{"compound": "CuGaPCl(11-20)", "space_group": "R3m, rhombohedral", "system": "7.7 Å slab", "method": "HSE06", "calculated E_g (direct) [eV]": 2.958}
{"compound": "zinc-blende cadmium(II) selenide(110)", "space_group": "F-43m, cubic", "system": "6.6 Å slab", "experiment": "bulk CdSe (zincblende, F-43m): band gap 1.7 eV (300 K)", "method": "PBE", "calculated E_g (direct) [eV]": 1.452}
{"compound": "ScGaN2", "space_group": "P3m1", "system": "(11-20) surface, 10.2 Å film", "method": "HSE06", "calculated E_g (direct) [eV]": 2.903}
{"compound": "yttrium orthotantalate (YTaO4)", "space_group": "P2_1, monoclinic", "system": "(001) surface plane, 5.4 Å slab", "experiment": "bulk YTaO4 (C2/c): band gap 5.0 eV (transmittance)", "method": "r2SCAN", "calculated E_g (direct) [eV]": 3.143}